Simulation summary

| formula | space group | case | method | remark | highest Γ-point phonon frequency [cm-1] | measured |
|---|---|---|---|---|---|---|
| ClIPb | P3m1, no. 156 | using the CaClI cell parameters | rVV10 | without LO-TO splitting | 172 | - |
| CHf$_2$N$_4$ | P$\bar{3}$m1, no. 164 | - | SevenNet-0 (machine-learned potential) | without LO-TO splitting | 2069 | - |
| AgIn$_2$Li | Fm$\bar{3}$m, no. 225 | - | PBEsol | without LO-TO splitting | 260 | - |
| CdZn5S4Se2 | P3m1 | +2.25% shear strain between [11-20] and [1-100] | HSE06 | without LO-TO splitting | 333 | - |
| CaO$_8$S$_2$Sr | R$\bar{3}$, no. 148 | - | PBEsol | without LO-TO splitting | 1154 | - |
| CH$_3$Cl | Cmc2$_1$, no. 36 | at p = 3 GPa | PET-OMat-S+D3(BJ) (machine-learned potential) | without LO-TO splitting | 3124 | - |
| Ag$_6$F$_8$Sr | R$\bar{3}$, no. 148 | - | PET-MAD-S 1.6 (machine-learned potential) | without LO-TO splitting | 377 | - |
| tetragonal CdCu$_2$GeSe$_4$ | - | - | r2SCAN | without LO-TO splitting | 264 | CdCu2GeSe4 (Pmn21): highest zone-centre phonon 277 cm⁻¹ (powder, 295 K, micro-Raman) |